How well do first-principles methods describe Cs2Pd3(P2O7)2 (Cmc21)?

### Volume
| source | value | notes |
|---|---|---|
| r²SCAN | 17.11 Å³/atom | calculated |
| measured | 16.75 Å³/atom | 298 K, diffraction |